Mn2CoMg (F-43m), on the lattice of Mn2CoAl by MVS => computed E_gap 0.00 eV
Ag2SnSe3 (Cmc21) by revM11 => computed E_gap 4.69 eV [observed: Ag2SnSe3 (phase not stated): band gap 0.81 eV (293 K, photoelectric gap, photoconductivity)]
H4MnAs3NS6 (R3), biaxial ε∥ = +1.5%, (0001) plane by HSE => computed E_gap 3.04 eV [observed: unstrained H4MnAs3NS6 (R3): band gap 2.08 eV (optical absorption edge)]
bismuth oxyselenide (I4/mmm), -1.6% uniaxial strain parallel to [100] by PBEsol+D3(BJ) => computed E_gap 0.36 eV
NaGaO2 (R-3m), on the lattice of AgGaO2 by DD-r²SCANH => computed E_gap 3.67 eV
Fe2Co7Pt3 (Cm), -2% biaxial strain in the (001) plane by HSE => computed E_gap 0.00 eV
PdV2S6 (C2/m) by rev-vdW-DF2 => computed E_gap 0.00 eV
CaAl2ZrO6 (P4/mmm) by AM05 => computed E_gap 1.76 eV
Lu6Cu2ZnAg3 (I4mm) by GGA-PBEsol => computed E_gap 0.00 eV
Mg2Zn2S3Se (Cmm2) by GGA-PBEsol => computed E_gap 2.23 eV
AgAlSiSe4 (I-4) by optB88-vdW => computed E_gap 1.69 eV
Hf6CoTe2 (P-62m) by DFT-LDA => computed E_gap 0.00 eV
ScCoC2 (Amm2) by PBEsol+DMFT => computed E_gap 0.00 eV
Mo2S3Se (R3m) by HSE06+D3(BJ) => computed E_gap 0.55 eV [observed: Mo2S3Se (alloy, P63/mmc): optical gap 1.79 eV (1 layer, photoluminescence)]
K8AgAuBr6 (Immm) by HSE => computed E_gap 2.66 eV
CuGaSi2O6 (R3) by WC => computed E_gap 0.38 eV
IrTaO4 (P2/c) by HISS => computed E_gap 2.76 eV
C16H11N3 (P-1), at 2 GPa by r²SCAN => computed E_gap 1.80 eV
Hf2S3Se (Cm) by GW (G₀W₀@HSE06) => computed E_gap 2.49 eV
C7H9NO6S (P-1), at 1.5 GPa by LC-ωPBE => computed E_gap 9.12 eV
Sn5Ge3O8 (I4mm) by HSE => computed E_gap 1.07 eV
IrAu5 (C2/m) by LAK => computed E_gap 0.00 eV
ScMnPd6 (P4/mmm) by HSE12s => computed E_gap 0.00 eV
Cu2CoS3 (Pmmn) by r²SCAN-L => computed E_gap 0.00 eV
CsNaCd2Sb2 (P-3m1), +3% axial strain along [1-100] at fixed cross-section by OFR2 => computed E_gap 0.00 eV
Li2InBS4 (I-4) by r²SCAN0 => computed E_gap 5.10 eV
V3WCo4Ge4 (Pm) by HSE => computed E_gap 0.00 eV
HgMg4S5 (I-4) by HSE12 => computed E_gap 3.78 eV
BeZn5S4Te2 (P3m1) by HSEsol => computed E_gap 1.16 eV
La2S2Te (I4/mmm) by GGA-PBEsol => computed E_gap 1.07 eV
antifluorite Mg2Ge (Fm-3m) by HSE => computed E_gap 0.53 eV [observed: band gap 0.57 eV (optical indirect gap)]
Al2PAs (Pmn21), -2.4% uniaxial strain parallel to [010] by GW (G₀W₀@HSE06) => computed E_gap 2.32 eV